Simulation summary

Task: estimate the RPBE result for B2Te5 (space group I4/m) (remark: doubtful).
Answer: m_h* (harmonic average over directions) 0.431 m_e

Task: estimate the SCAN result for AlGaNP (space group Pc) (remark: doubtful: it includes the strain energy of another functional's geometry).
Answer: E_form -0.52 eV per atom

Q: What does GGA-PBEsol give for hexagonal La2O3 (space group P-3m1) (+1.5% biaxial strain in the (0001) plane) (remark: without LO-TO splitting)?
A: The highest Γ-point phonon frequency is 435 cm⁻¹.
Experiment gives unstrained La2O3 (P-3m1) a highest zone-centre phonon of 408 cm⁻¹ (single crystal, Raman spectroscopy).

Q: What does GGA-PBE give for CaPbTe2 (space group P4/mmm) (+1.6% biaxial strain in the (001) plane)?
A: The ε_zz (z normal to the (001) plane) is -0.365 %.

Q: What does GGA-PBE give for LiHgSnSb2 (space group P-4m2)?
A: The volume is 31.6 Å^3/atom.

Q: What does GGA-PBE give for PbBi5 (space group P-62m) (under 1.5 GPa pressure) (remark: doubtful)?
A: The density of states N(E) averaged over approximately E_F ± 0.2 eV is 0.547 states/eV per atom.

Q: What does GGA-PBEsol give for MgZn5S4Te2 (space group P3m1) ((0001)-plane biaxial strain: +1.5%)?
A: The volume is 23.1 Å^3/atom.

Task: estimate the GGA-PBEsol result for CdF2 (space group P6222).
Answer: electron effective mass 0.60 m_e
In experiments on CdF2 (Fm-3m), the electron mass is 0.4 m_e.

Task: estimate the GGA-PBE result for Zn2ZrTiO6 (space group C2/m) (+1% biaxial strain in the (001) plane).
Answer: electron effective mass 1.25 m_e

Q: What does GGA-PBE give for ordered Mg0.5Zn0.5Se (space group P63mc) ((0001)-plane biaxial strain: +2.4%)?
A: The volume is 26.0 Å^3/atom.

Q: What does PET-OMAD-S (machine-learned potential) give for TaNb2VO10 (space group Pm)?
A: The lowest zone-centre optic mode frequency (negative when imaginary) is -591.9 cm⁻¹.

Q: What does GGA-PBEsol give for WPdGe (space group P-62m) (on the lattice of TiPdGe)?
A: The density of states N(E) averaged over approximately E_F ± 0.2 eV is 0.771 states/eV per atom.

Task: estimate the LDA result for Ba2Sn2Se3Te3 (space group P-6m2) (under 2 GPa pressure).
Answer: volume 29.3 Å^3/atom

Q: What does MS2 give for ordered Sn0.125Ge0.875 (space group P3m1)?
A: The calculated energy band gap is 0.00 eV.
In experiments on Sn0.125Ge0.875 (alloy, Fd-3m), the band gap is 0.46 eV (film, 295 K, photoluminescence peak).

Task: estimate the LDA result for Mo3ReS8 (space group Pm) (+0.8% biaxial strain in the (001) plane).
Answer: calculated energy band gap 0.00 eV

Q: What does SevenNet-l3i5 (machine-learned potential) give for BaPbSn2O6 (space group P4/mmm)?
A: The B_0 is 140 GPa.

Task: estimate the r²SCAN result for AuCu3-type YIn3.
Answer: volume 24.6 Å^3/atom
Experimentally, it has a volume of 24.33 Å³/atom (diffraction).

Task: estimate the revPBE result for Y3BiO4Se2 (space group Amm2) ((010)-plane biaxial strain: -1%).
Answer: m_h* (harmonic average over directions) 0.632 m_e

Q: What does r²SCAN give for Y2GeSiO7 (space group Cm) (remark: doubtful: it includes the strain energy of another functional's geometry)?
A: The E_form is -3.20 eV per atom.

Task: estimate the PBE+D3(BJ) result for ordered ZrS0.5Se1.5 (space group P-3m1) (P-3m1 configuration, 25% heteroatomic pairs).
Answer: polycrystalline shear modulus in the Voigt-Reuss-Hill approximation 27.03 GPa, Young's modulus (Voigt–Reuss–Hill average) 65.47 GPa, highest phonon frequency at q = 0 for the cell used in the calculation 316.9 cm⁻¹ and ΔE vs. P3m1 order 0.004 meV per atom

Q: What does GGA-PBEsol give for ordered Hf0.25Ti0.75 (space group Imm2) ([100] axis strained uniaxially by +2.4%)?
A: The cell parameter a is 3.063 Å, the lattice constant b is 9.322 Å, the c is 5.075 Å, the volumetric mass density is 7.382 g/cm3, the average distance from each atom to its closest neighbor is 2.875 Å and the minimum first-shell distance around Ti is 2.861 Å.

Q: What does GGA-PBE give for GeSi2O6 (space group C222)?
A: The cell parameter a is 5.197 Å, the lattice constant b is 9.141 Å, the c is 5.725 Å, the volumetric mass density is 2.745 g/cm3, the average distance from each atom to its closest neighbor is 1.647 Å and the minimum first-shell distance around O is 1.630 Å.

Q: What does optB88-vdW give for WV2ReS8 (space group P-6m2) (constrained to the WMo2ReS8 lattice)?
A: The density of states N(E) averaged over approximately E_F ± 0.4 eV is 0.622 states/eV per atom.

Q: What does PBE+D3(BJ) give for AlB3N4 (space group Imm2)?
A: The electron effective mass is 0.67 m_e.